With PBE, we obtain for HfVNb2N4 (P2/m) (+1.6% biaxial strain in the (100) plane, other dimensions held) a DOS within ~0.2 eV of E_F of 0.567 states/eV per atom, a strain energy of 10.66 meV per atom and an average in-plane normal stress (+ tensile, − compressive) of 9.709 GPa.
With r2SCAN, we obtain for fct CoPt (P = 1.5 GPa) a theoretical energy band gap of 0.00 eV. Measurements on CoPt (phase not stated) at ambient pressure find a band gap of 0 eV (metallic, no gap).
Calculations on RbFeF4 (P4/mmm) with PBEsol+U yield a maximum local spin moment of 4.387 Bohr magnetons.
Calculations on TiNbN2 (P4/mmm) (+1% uniaxial strain along [110], other dimensions held) with r2SCAN yield a DOS within ~0.2 eV of E_F of 0.447 states/eV per atom and an average Fermi velocity of 8.145 10⁵ m/s.
Calculations on Li₃AgCl₄ (R-3m) with SevenNet-l3i5+D3(BJ) (machine-learned potential) yield a frequency of the lowest Γ-point optical mode (negative values denote imaginary frequencies) of 50.64 1/cm.
With PBE+D3(BJ), we obtain for Ga₃B₃N₅Sb (P3m1) a crystal density of 5.708 g/cc, an average nearest-neighbor distance of 1.767 Å, an a-axis lattice constant of 2.861 Å, a unit-cell parameter c of 17.79 Å and a mean distance between the Sb site and its first-shell neighbors of 2.675 Å.
Calculations on Ba₂SrTi₃O₉ (Cmmm) with r2SCAN yield a ΔE_f of -3.46 eV per atom.
Calculations on KLaHfTiO6 (F-43m) (at 3 GPa) with r2SCAN yield a theoretical direct gap E_g,dir of 2.901 eV.
With PBE, we obtain for a sheet of C (+1.5% biaxial strain in its plane) a strain energy of 14.26 meV per atom and a mean normal membrane stress (tension positive) of 5.466 N/m.
With PET-MAD-S 1.6 (machine-learned potential), we obtain for HfMo5N6 (P-6m2) a Hill-averaged shear modulus G_H of 139.6 GPa, a VRH Young's modulus of 359.1 GPa, an elastic stiffness coefficient c11 of 460.3 GPa, an elastic stiffness coefficient c12 of 198.3 GPa, an elastic stiffness coefficient c13 of 172.9 GPa and an elastic stiffness coefficient c33 of 512.9 GPa.
With PBE, we obtain for cubic Laves phase NbCr₂ (biaxial ε_∥ = +1%, (111) plane) an a-axis lattice constant of 6.962 Å, a crystal density of 7.753 g/cc, an average nearest-neighbor distance of 2.583 Å, a shortest Nb nearest-neighbour distance of 2.860 Å, a maximum first-shell Nb–neighbour separation r_max of 3.028 Å and an out-of-plane strain normal to (111) of -1.091 %. When unstrained NbCr2 (Fd-3m) is measured, the density is 7.7 g/cm³. When unstrained NbCr2 (MgCu2 type, Fd-3m) is measured, a = 6.971 Å.
Calculations on NaMg₂Ta₃O₁₀ (P4/mmm) with PBE yield a crystal density of 5.657 g/cc, an average nearest-neighbor distance of 2.051 Å, an a-axis lattice constant of 3.905 Å, a unit-cell parameter c of 14.90 Å and a mean Mg-site bond distance (CN = 12) of 2.763 Å.
With LDA, we obtain for Co (Fm-3m) a magnetization M of 1.49 μB/atom. When it is measured, the saturation moment per atom is 1.8 μB (fcc).
With PBE, we obtain for sodium metaniobate (R3c) an elastic stiffness coefficient c44 of 31.56 GPa, a polycrystalline Poisson's ratio ν (Hill average) of 0.318, a polycrystalline longitudinal sound velocity of 5.959 km s⁻¹, a speed of sound (shear waves, polycrystal) of 3.079 km s⁻¹ and a Debye temperature derived from elastic moduli of 443.8 K.
Calculations on PbGeSeTe (R3m) with SCAN yield a m_e* of 0.15 mₑ.
With PBEsol, we obtain for ordered In₀.₅Ga₀.₅As (P3m1) (biaxial ε_∥ = +0.75%, (11-20) plane) (remark: without LO-TO splitting) a top zone-centre optical mode of 239 1/cm.
With r2SCAN, we obtain for HfTi₂NiSi₄ (Pm) (biaxial ε_∥ = +1.5%, (100) plane) a DOS within ~0.2 eV of E_F of 0.538 states/eV per atom, a strain energy of 4.246 meV per atom and an average in-plane normal stress (+ tensile, − compressive) of 3.094 GPa.
With PBE+D3(BJ), we obtain for TiCl2Br2 (Cmmm) a crystal density of 2.622 g/cc, an average nearest-neighbor distance of 2.403 Å, an a-axis lattice constant of 4.816 Å, a b of 15.27 Å, a unit-cell parameter c of 4.800 Å and a mean Cl-site bond distance (CN = 2) of 2.404 Å.
Calculations on GeSi₂ (P3m1) with GFN1-xTB (tight binding) yield a volume of 22.7 Å^3/atom.
With r2SCAN, we obtain for CrIr₃ (Pm-3m) a magnetization M of 0.36 μB/atom.
Calculations on Ta₂NbN₃ (R32) with SevenNet-l3i5 (machine-learned potential) (remark: without LO-TO splitting) yield a top zone-centre optical mode of 568 1/cm.
Calculations on θ-Al2O3 (C2/m) (-0.8% uniaxial strain along [010]) with LDA yield a direction-averaged hole mass m_h (harmonic mean) of 3.810 mₑ, a strain energy of 0.737 meV per atom and a uniaxial normal stress (compression negative) of -2.952 GPa.
With SevenNet-l3i5 (machine-learned potential), we obtain for Al3As2Sb (P3m1) an elastic stiffness coefficient c44 of 23.31 GPa.
Calculations on LiZn (Pm-3m) with PBE yield a volume of 14.7 Å^3/atom. Measurements on LiZn (Fd-3m) find a volume of 15.14 Å³/atom (diffraction).